We ran r²SCAN on tetragonal LuB2C2 (P4/mbm, #127) and found that its atomic volume is 9.7 Å^3/atom. Experimentally, it has a volume of 9.76 Å³/atom (diffraction). We ran HSE06 on MgCdSi2P4 (I-4) and found that its atomic volume is 21.0 Å^3/atom.